| compound | symmetry | case | method | remark | result | observed |
|---|---|---|---|---|---|---|
| GaB2N3 | P3m1 | - | PBEsol | - | lowest zone-centre optic mode frequency (negative when imaginary) 200.3 1/cm | - |
| titanium vanadium molybdenum carbide TiV3Mo2C3 | P3m1 | - | LDA | doubtful: it includes the strain energy of another functional's geometry | E_form -0.5 eV atom⁻¹ | - |
| LiLuSTe | P3m1 | - | PBEsol | - | low-frequency dielectric constant 13 | - |
| W2SeS2Te | Cm | +1% uniaxial strain along [001], other dimensions held | LDA | - | theoretical direct gap Eg,dir 0.625 eV | - |
| TaNbW2BC | P1 | - | r²SCAN+D3(BJ)-ATM | - | DOS near EF (about ±0.4 eV) 0.359 states/eV per atom; enthalpy of mixing ΔH_mix from the Pm end members TaNbW2C2 and TaNbW2B2 -17.72 meV/atom | - |
| Fr2Tl2I3Br | Pm | +1% uniaxial strain along [001] | mTASK | - | theoretical direct gap Eg,dir 5.543 eV | - |
| Cd5ZnS2Te4 | P3m1 | - | LDA | - | theoretical band-gap energy 0.0 eV | - |
| SiS2 | Pna21 | -0.75% biaxial strain in the (001) plane | PBEsol | - | V/N 21 A^3/atom | unstrained SiS2 (I-42d): volume = 21.34 Å³/atom (diffraction) |